Computed values

Within r2SCAN, the (1 1 0) facet of CaC2-type BaO₂ (8.0 Å film) is found to have a surface formation energy of 0.49 J/m².
Within PBEsol, the (111) surface of Cs2HfCl6 [Fm-3m] (17.9 Å film) is found to have a valence band maximum below the vacuum level of 6.81 eV.
Sr₂ZrTiO₆ [#225] was studied in WC, where its volume per atom equals 12.9 Å^3/atom.
Experiment gives BaZrO3 (Pm-3m) a band gap of 4.97 eV (powder, 295 K, diffuse reflectance). Within HSE06@PBE, cubic BaZrO3 [Pm-3m] is found to have a calculated maximum gap around the Fermi energy of 4.987 eV and a calculated gap between the highest occupied and lowest unoccupied levels of 4.987 eV.
Within PBE, YSc₂F₉ [#164] is found to have a volume per atom of 18.1 Å^3/atom.
Within HSE06, the (112̄0) facet of Ga₃PAsSb [#156] (6.1 Å film) is found to have a calculated electronic band gap of 0.77 eV.
A La substitutional on Y (site 2 of 2) in Y₂TaNbO₈ [#5] (1 in 4) was studied in r2SCAN, where its lattice parameter a equals 7.102 angstrom, its unit-cell parameter b equals 11.11 angstrom, its length of lattice vector c equals 5.105 angstrom, its average of the 8 shortest interatomic distances from the doping site equals 2.461 angstrom and its per-atom volume change ΔV/V0 equals 3.103 %.
The (1 0 0) facet of Th2S3-type Ti₂O₃ (3.9 Å film) was studied in PBEsol, where its electron affinity χ equals 4.09 eV.